Calculated properties

FeIr6Al (P4/mmm), parallel spin alignment by SOGGA → density of states N(E) averaged over approximately EF ± 0.4 eV 0.964 states/eV per atom, degree of spin polarisation around EF 15.48 %, largest local spin magnetic moment μ_spin 2.324 μ_B
Ca2CdO3 (P-3m1), in the unit cell of Ca2MgO3 by WC → computed minimum vertical band gap 3.210 eV
Ta2Se (C2/m) by DFT (PBEsol) → enthalpy of formation -0.5 eV/atom
Ba3Sc2HfO9 (P-3m1), +1% biaxial strain in the (0001) plane by MVS → density of states N(E) averaged over approximately EF ± 0.4 eV 0.804 states/eV per atom
Ni5AgIn9 (P31m) by BEEF-vdW (remark: doubtful: it includes the strain energy of another functional's geometry) → enthalpy of formation -0.1 eV/atom
WNi3 (P63/mmc), under biaxial strain of +2.4% in the (11-20) plane by DFT (r2SCAN) → computed band gap Eg 0.0 eV
Ga4Al3SbAs6 (R3m), +1.5% [11-20]/[0001] shear strain by DFT (PBEsol) → elastic strain energy 0.559 meV per atom, σ_shear 0.509 GPa
S (P21/c), under biaxial strain of -3.6% in the (100) plane by HSE03 → computed minimum vertical band gap 3.065 eV
Mg4Se2I3Br (Cm) by r²SCAN+D3(BJ) → a 21.16 Å, b-axis length 3.971 Å, lattice constant c 6.863 Å, ρ_calc 4.357 g/cm^3, mean nearest-neighbor separation 2.771 Å, conventional unit-cell parameter β 108.9 °
Ru2Ir9Co (P4/mmm), 1.5 GPa by DFT (PBEsol) → density of states N(E) averaged over approximately EF ± 0.4 eV 0.985 states/eV per atom, degree of spin polarisation around EF -0.59 %, largest local spin magnetic moment μ_spin 0.561 μ_B
LiCa2AgCl6 (R3), 0.5 GPa by N12 → photon energy at which the absorption coefficient reaches 10 μm⁻¹ 5.311 eV, optical reflectance for 589 nm light 8.874 %, index of refraction at 589 nm 1.849, extinction coefficient κ (λ = 589 nm) 0.000, index of refraction at 193 nm 2.440, extinction coefficient κ (λ = 193 nm) 0.547
B2 HfRu (Pm-3m), -1.5% uniaxial strain along [111] by DFT (PBEsol) → atomic volume 16 Å^3/atom; vs lab value: unstrained HfRu (Pm-3m): volume = 16.90 Å³/atom (diffraction)
Fe5MnNi6 (Immm) by DFT (r2SCAN) → density of states N(E) averaged over approximately EF ± 0.4 eV 0.622 states/eV per atom, degree of spin polarisation around EF -50.84 %, largest local spin magnetic moment μ_spin 3.304 μ_B
PrAgAl3 (I4mm), +0.75% biaxial strain in the (100) plane by BEEF-vdW → net spin moment 0.5 Bohr magnetons per atom
Rh3Zn2Sb (P-3m1) by HSE12s → density of states N(E) averaged over approximately EF ± 0.2 eV 0.309 states/eV per atom
CrFe2S4 (Cm) by PBEsol+DMFT → computed band gap Eg 0.0 eV
IrO3 (R-3c) by DFT (r2SCAN) → density of states N(E) averaged over approximately EF ± 0.2 eV 0.455 states/eV per atom
PbZn4Se5 (I4/mmm) by SCAN → enthalpy of formation -0.4 eV/atom
Mn4CoRh7Al4 (P-43m) by DFT (PBEsol) → atomic volume 13 Å^3/atom
SrVFeP2 (I-4m2) by PET-OMat-S (machine-learned potential) → lowest Γ-point phonon frequency excluding acoustic modes (imaginary reported as negative) 114.0 1/cm
SrOsF6 (R-3m), on the lattice of BaOsF6 by DFT (r2SCAN) → largest local spin magnetic moment μ_spin 1.217 μ_B
Hf4BP3 (Pm-3m) by PET-OMAD-S (machine-learned potential) → atomic volume 16 Å^3/atom
NiPd5Si3 (I-4m2) by r²SCAN+rVV10 → atomic volume 15 Å^3/atom
La2SnN2Se2 (I4/mmm) by PET-OMat-S+D3(BJ) (machine-learned potential) → lowest Γ-point phonon frequency excluding acoustic modes (imaginary reported as negative) 69.07 1/cm
Lu2CS (R-3m) by PET-MAD-S 1.6 (machine-learned potential) (remark: without LO-TO splitting) → top zone-centre optical mode 487 1/cm
SmMgPO (R-3m) by DFT (PBEsol) → ρ_calc 5.079 g/cm^3, mean nearest-neighbor separation 2.361 Å, a 4.052 Å, lattice constant c 30.57 Å, ⟨d⟩ from the Sm site to its 4 NNs 2.360 Å
CS2 (Cmce), 4 GPa by DFT-LDA → computed minimum vertical band gap 2.074 eV
PuIn3 (P4/mmm) by HISS (remark: not the ground state) → density of states N(E) averaged over approximately EF ± 0.4 eV 0.362 states/eV per atom, largest local spin magnetic moment μ_spin 4.976 μ_B
Pt3Ni2 (P-1), no spin by hybrid DFT (HSE06) → atomic volume 13 Å^3/atom
Hg3Zn3Se4Te2 (P3m1) by M06 → computed minimum vertical band gap 1.219 eV
ScB6As7 (R3) by DFT (PBEsol) → computed minimum vertical band gap 1.562 eV
Cs2AlH5 (P4/mmm) by HSE06+BSE → exciton binding energy (lowest direct state) 0.893 eV, spectral position of the lowest-energy bright exciton 3.114 eV, refractive index at 589 nm including excitonic effects 1.966